Simulation summary

Compound	Space group	Case	Functional	Remark	Result	observed
ordered Mg0.5Zn0.5O	#141	-1.5% (001) biaxial strain	AM05	-	calculated band gap 1.84 eV	Mg0.5Zn0.5O (alloy, P63mc): band gap = 4.5 eV (film)
ordered Mg0.5Cd0.25Hg0.25Se	#6	(100) biaxial strain, ε∥ = +1.5%, ε⊥ = 0	DD-RSH-CAM	-	calculated band gap 2.27 eV	-
Rb3GaH6	Fm-3m	-	PBEsol	without LO-TO splitting	top optical phonon 1517 cm⁻¹	-
ZnGePAs	#160	-	r2SCAN	-	energy of formation -0.21 eV per atom	-
Sc2S2Te	#71	-	r2SCAN	-	lattice constant a 3.917 Å; lattice constant b 5.100 Å; lattice constant c 12.64 Å; density 3.704 g/cm³; mean distance to the nearest neighbour 2.640 Å; shortest distance from S to its first shell of neighbours 2.573 Å	-
LaAu2Al	R-3m	-	PET-OMat-S (machine-learned potential)	doubtful: it relaxed to a cell whose proportions differ from the given one's by over 8%	elastic constant C44 20.05 GPa; Poisson's ratio (Hill average) 0.373; longitudinal speed of sound in a polycrystal 3.320 km/s; transverse speed of sound in a polycrystal 1.496 km/s; elastic Debye temperature 177.1 K	-
SiCN2	#31	-	PBEsol+D3	-	mean electron mass 0.60 electron masses	-
TiRu3Al2	#65	-	WC	-	density of states within about 0.2 eV of the Fermi level 0.744 states/eV per atom	-
Pd3PtAg2Ga2	#107	-	r2SCAN+SOC	-	energy of formation -0.44 eV per atom	-
Pb2GeTe2F2	P-4m2	-	SCAN+rVV10	-	energy of formation -1.07 eV per atom	-
β-HgS	-	+3% (001) biaxial strain	PET-OMAD-S+D3(BJ) (machine-learned potential)	-	lowest optical phonon at the zone centre (negative if imaginary) 162.7 cm⁻¹	-
NaLiCdTiO4	#82	+3% (001) biaxial strain	LDA	-	mean electronic relative permittivity 3.679; long-wavelength refractive index (mean over directions) 1.918; birefringence (extraordinary less ordinary index) 0.029	-
GaAl2PAs2	P3m1	-	PBEsol	without LO-TO splitting	top optical phonon 420 cm⁻¹	-
Ta3Ir2In3	#189	-	PBEsol	-	volume 18.0 Å³ per atom	-
Cd4Zn2SeS3Te2	#5	-3% (001) biaxial strain	r2SCAN	-	energy relative to the unstrained cell 9.057 meV/atom; mean in-plane stress, positive in tension -1.862 GPa	-
ordered CsCo2Se1.5S0.5	#38	-	r2SCAN	doubtful	lowest optical phonon at the zone centre (negative if imaginary) -445.3 cm⁻¹	-
FeCo3S4	#121	-	LDA	doubtful: the cell and its end members may not have kept one structure	energy of mixing from FeS and CoS in the P4/nmm structure -27.62 meV/atom	-
NbIr2	#141	-	PBEsol	-	density of states within about 0.4 eV of the Fermi level 1.179 states/eV per atom; highest zone-centre vibration of the computed cell 293.0 cm⁻¹	-
spinel Mg2GeO4	-	-	PBEsol	-	mean lattice thermal conductivity at 300 K 32.54 W/(m K); mean lattice thermal conductivity at 300 K with a single isotope of each element 33.92 W/(m K)	-
fcc Ir	Fm-3m	+0.8% biaxial strain in the (111) plane	HSE06	-	density of states within about 0.2 eV of the Fermi level 0.729 states/eV per atom; mean Fermi velocity 9.438 10⁵ m/s	-
PdCu4Sn	#216	-	r2SCAN	-	bulk modulus 140 GPa	-
YPd7	#225	-	HSE12	without LO-TO splitting	top optical phonon 200 cm⁻¹	-
AgAlS2	#194	-	r2SCAN+D3(BJ)-ATM	-	volume 19.4 Å³ per atom	AgAlS2 (P3m1): volume = 18.14 Å³/atom (diffraction)
BiPS2I2	#6	-	rVV10	-	calculated band gap 0.86 eV	-